DFT results

monoclinic Y6InAlN8 [#12], -0.75% uniaxial strain along [100]; PET-OMAD-S (machine-learned potential); energy relative to the unstrained structure 0.650 meV atom⁻¹; longitudinal stress in uniaxial tension (+) or compression (−) -2.091 GPa
full-Heusler LiPd2Ge; LDA; electronic DOS in a window of about ±0.2 eV centered on the Fermi energy 0.432 states/eV per atom; average Fermi velocity 7.298 10⁵ m/s
tetragonal NiRu [#123]; WC; electronic DOS in a window of about ±0.2 eV centered on the Fermi energy 1.330 states/eV per atom; average Fermi velocity 3.854 10⁵ m/s
orthorhombic Sr3Ni2O5 [#71]; PBE; longest center-to-vertex distance in the Ni coordination polyhedron 1.947 Å
rhombohedral AsI3 [#148]; LDA; lowest zone-centre optic mode frequency (negative when imaginary) 44.38 cm⁻¹
orthorhombic Fe4Co5Pt [#65], -1% uniaxial strain along [001]; EAM (force field); average volume per atom 11.5 Å3/atom
tetragonal Mn6AgZnN2 [#123], +0.8% uniaxial strain along [100]; PBEsol; c lattice constant 7.687 Å; crystal density 8.049 g/cm³; nearest-neighbor distance averaged over all atoms 2.042 Å; minimum first-shell distance around Mn 1.882 Å; longest center-to-vertex distance in the Mn coordination polyhedron 1.944 Å; mean transverse normal strain -0.231 %
trigonal LiGaS2 [#156]; PET-MAD-S 1.6 (machine-learned potential) (remark: without LO-TO splitting); maximum zone-center phonon frequency (no LO-TO splitting) 458 cm⁻¹
monoclinic In2GaAlP4 [#6]; revTPSS; calculated E_g 1.31 eV; vs experiment: Al0.25Ga0.25In0.5P (alloy, F-43m): band gap = 2.25 eV (disordered alloy, at direct-indirect crossover composition)
trigonal W2S3Se [#156], at 3 GPa; r2SCAN; calculated E_g 0.75 eV
monoclinic Ge3Si3N8 [#6], -1% uniaxial strain along [001]; LDA; calculated E_g 3.27 eV
trigonal InGaSeTe [#156], +0.75% shear strain between [0001] and [11-20]; PET-OMat-S+D3(BJ) (machine-learned potential); energy relative to the unstrained structure 0.027 meV atom⁻¹; τ 0.057 GPa
cubic BAs [#216]; PET-OMAD-S (machine-learned potential); average volume per atom 13.6 Å3/atom; vs experiment: volume = 13.63 Å³/atom (diffraction)
tetragonal Ag6InAu [#123]; PET-OMAD-S (machine-learned potential); Hill-averaged shear modulus G_H 35.11 GPa; VRH Young's modulus 95.38 GPa; c11 145.8 GPa; c12 94.85 GPa; c13 96.05 GPa; c33 143.2 GPa
orthorhombic TaIr2WO8 [#35]; MS2; electronic DOS in a window of about ±0.4 eV centered on the Fermi energy 0.270 states/eV per atom
orthorhombic Si3C2Ge [#25], +1.6% biaxial strain in the (010) plane, other dimensions held; PBE+D3(BJ); electronic DOS in a window of about ±0.4 eV centered on the Fermi energy 0.143 states/eV per atom
tetragonal Pb2ZrTiO6 [#107]; PBE (remark: doubtful: it includes the strain energy of another functional's geometry); formation enthalpy -2.37 eV/atom
tetragonal NaSb [#123]; PBEsol; formation enthalpy -0.31 eV/atom; vs experiment: NaSb (P21/c): formation enthalpy = -66.2 kJ/mol, or -0.343 eV/atom
monoclinic Pt2SSe3 [#8], -0.8% biaxial strain in the (100) plane; LDA; calculated E_g 0.00 eV
triclinic Te4Se5 [#1], P1 order with 44% unlike pairs; PBEsol (remark: doubtful: the gap is so narrow that the bands may be crossed or inverted); calculated E_g 0.04 eV
Li2AgSb [Fm-3m]; PBEsol; average volume per atom 17.0 Å3/atom; vs experiment: Li2AgSb (F-43m): volume = 17.83 Å³/atom (diffraction)
trigonal MgGeN2 [#156]; HSEsol; calculated lowest direct band-gap energy E_dir 1.366 eV; vs experiment: MgGeN2 (Pna21): band gap = 4.28 eV (film, optical transmittance)
trigonal LaHfTaO6 [#149]; PBE; formation enthalpy -3.34 eV/atom
cubic Li3Bi; PBEsol; electron band mass 0.35 m_0